DFT results

In the lab, Ag3IS (α, Im-3m) shows an optical gap of 1.47 eV (298 K, quenched, photoacoustic spectroscopy). With PBEsol, we obtain for Ag3IS [R32, No. 155] a theoretical direct band gap of 0.758 eV.
Calculations on Al8CuNiW2 [P4/mmm, No. 123] with r²SCAN yield a volume of 17 A^3/atom.
With rev-vdW-DF2, we obtain for Si5Ge3Sn2 [R3m] a N(E) within ~0.2 eV of EF of 0.190 states/eV per atom.
With LDA, we obtain for C4SiSn3 [P-43m, No. 215] (under biaxial strain of +1.6% in the (001) plane, other dimensions fixed) an effective mass of electrons of 0.44 m_0.
With GFN1-xTB (tight binding), we obtain for SSe3W2 [P2/m, No. 10] a volume of 18 A^3/atom.
With SevenNet-l3i5 (machine-learned potential), we obtain for C5Ta4 [I4/m, No. 87] (under biaxial strain of -1% in the (001) plane) a volume of 12 A^3/atom.
With PBEsol, we obtain for AlIrRuTi [P4mm, No. 99] (uniaxial [110] strain of -1%) a frequency of the lowest Γ-point optical mode (negative values denote imaginary frequencies) of 142.3 cm-1.
With PBEsol, we obtain for Al3Cu2Pt [P4/mmm, No. 123] (in the NiCu2Al3 lattice) an average nearest-neighbour interatomic distance of 2.517 Å and a mean bond length between the Pt site and its 8 nearest neighbours of 2.580 Å.
With PBE, we obtain for CoPW [Pnma, No. 62] (pressure: 6 GPa) a volume of 12 A^3/atom.
With PBE+D3(BJ), we obtain for WMoS3Se [P3m1] (+3% biaxial strain in the (0001) plane, other dimensions held) a theoretical E_gap of 0.5 eV.
As measured, O3Sb2 (Pccn) has a volume of 16.56 Å³/atom (diffraction). Calculations on orthorhombic O3Sb2 [Pccn, No. 56] with MACE-MPA-0 (machine-learned potential) yield a volume of 19 A^3/atom.
Calculations on GaIn3SSe3 [P3m1, No. 156] (under biaxial strain of +2.4% in the (0001) plane) with GW (G0W0 from PBEsol) yield a theoretical E_gap of 0.3 eV.